Computed values

crystal, space group, case, functional, remark, result, measured
Ni3NdC, No. 221, -, PBEsol, -, volume per atom 12.5 Å^3/atom, -
ordered Hf0.4Zr0.4Ti0.2N, No. 166, +1% biaxial strain in the (0001) plane, r2SCAN, -, DOS near EF (about ±0.2 eV) 0.363 states/eV per atom, -
ReMo3S5Se3, No. 6, "+1.5% biaxial strain in the (001) plane, other dimensions held", PBE+D3(BJ), -, DOS near EF (about ±0.4 eV) 0.289 states/eV per atom; strain energy per atom 5.253 meV per atom; average in-plane stress (tensile positive) 3.274 GPa, -
GeSiO4, Cmmm, +3% shear strain between [010] and [100], PBE, -, lowest optical-branch frequency at the BZ center (negative for an imaginary mode) 190.5 cm⁻¹; mean electronic dielectric constant ε∞ 3.947, -
NbTi4N5, No. 12, -, PET-OMAD-S (machine-learned potential), without LO-TO splitting, maximum zone-center phonon frequency (no LO-TO splitting) 604 cm⁻¹, -
pyrite-type PtSb2, -, -, MACE-MPA-0 (machine-learned potential), -, volume per atom 23.4 Å^3/atom, volume = 22.28 Å³/atom (diffraction)
InKSe2, No. 122, -2% biaxial strain in the (001) plane, PBEsol+D3(BJ), -, theoretical band gap Eg 1.49 eV, "InKSe2 (C2/c): optical gap = 2.71 eV (at an unstated temperature, from a Tauc plot of absorption, on a film)"
Ca2CdSb, Amm2, -, LDA, -, theoretical band gap Eg 0.00 eV, -
Pd2LaP2, No. 139, +1.2% biaxial strain in the (001) plane, r2SCAN, -, theoretical band gap Eg 0.00 eV, -
MgHfTi2, Pmm2, at 8 GPa, LDA, -, DOS near EF (about ±0.2 eV) 1.233 states/eV per atom, -
VHfTe4, -, freestanding sheet, HSE06, -, magnetic moment per atom 0.28 μB/atom, -
NbSiC2, No. 156, -, PET-OMAD-S (machine-learned potential), without LO-TO splitting, maximum zone-center phonon frequency (no LO-TO splitting) 818 cm⁻¹, -
Sn3As4, No. 176, -, LAK, -, DOS near EF (about ±0.4 eV) 0.250 states/eV per atom, -
Sn2Zn3Ag3, No. 25, +1.12% shear strain between [010] and [001], PBE, doubtful, DOS near EF (about ±0.2 eV) 0.334 states/eV per atom, -
Pd5Zr, No. 216, -, PET-OMat-S (machine-learned potential), -, ΔEf -0.41 eV/atom, -
RuV2TiO6, No. 146, "+1% biaxial strain in the (0001) plane, other dimensions held", PBEsol, -, DOS near EF (about ±0.2 eV) 0.485 states/eV per atom; spin polarisation near the Fermi level 81.95 %; largest on-site spin moment 1.675 μ_B; strain energy per atom 2.613 meV per atom; average in-plane stress (tensile positive) 4.621 GPa, -
C, Fd-3m, +1.5% biaxial strain in the (111) plane, PBEsol, -, volume per atom 5.8 Å^3/atom, "unstrained C (Fd-3m): volume = 5.67 Å³/atom (283 K, diffraction)"
Ru2CrLi, No. 225, -, WC, -, DOS near EF (about ±0.2 eV) 0.818 states/eV per atom; avg. Fermi velocity vF 3.462 10⁵ m/s, -
rock-salt ZrN, Fm-3m, -, BLYP, without LO-TO splitting, maximum zone-center phonon frequency (no LO-TO splitting) 447 cm⁻¹, -
Ti2WHfO8, No. 35, -, SevenNet-0 (machine-learned potential), -, volume per atom 11.6 Å^3/atom, -
TiSSe, -, "freestanding sheet, on the lattice of SnSSe", rSCAN, doubtful, valence band maximum below the vacuum level 6.04 eV, -
ordered Sr0.5Ca0.5SnO3, No. 123, -, SevenNet-0 (machine-learned potential), -, isotropic shear modulus μ (Hill approximation) 78.59 GPa; E_VRH 199.2 GPa; elastic stiffness constant C11 271.9 GPa; elastic stiffness constant C12 80.42 GPa; elastic stiffness constant C13 77.04 GPa; elastic stiffness constant C33 273.2 GPa, -
Cu4Sc3GaO8, P-3m1, -, MACE-MPA-0 (machine-learned potential), without LO-TO splitting, maximum zone-center phonon frequency (no LO-TO splitting) 712 cm⁻¹, -
Al8Se5S3, P3m1, -, PBE+D3(BJ), -, volume per atom 23.3 Å^3/atom, -
zinc-blende InAs, No. 216, -2% biaxial strain in the (001) plane, PBE, -, volume per atom 28.8 Å^3/atom, unstrained InAs (F-43m): volume = 27.79 Å³/atom (diffraction)
HgGeSb2Te5, No. 156, -, rev-vdW-DF2, -, ΔEf -0.09 eV/atom, -
wurtzite ZnTe, No. 186, -, PET-OMat-S+D3(BJ) (machine-learned potential), -, volume per atom 28.2 Å^3/atom, volume = 27.59 Å³/atom (diffraction)
FeCrB4, No. 187, -, PET-OMat-S (machine-learned potential), -, bulk elastic modulus 262 GPa, -
Al2PCl, Pmn21, -, MACE-MPA-0 (machine-learned potential), -, bulk elastic modulus 21 GPa, -
rutile GeO2, -, started as Pnnm, PBE+D3, doubtful: it includes the strain energy of another functional's geometry, ΔEf -1.70 eV/atom, "formation enthalpy = -138.7 kcal/mol, or -2.005 eV/atom (tetragonal, 298 K)"
SnZnMgO4, No. 74, +3% biaxial strain in the (001) plane, PBEsol, -, theoretical band gap Eg 1.45 eV, -
AlYO3, No. 160, -, SevenNet-0 (machine-learned potential), -, volume per atom 12.1 Å^3/atom, AlYO3 (P63/mmc): volume = 12.34 Å³/atom (diffraction)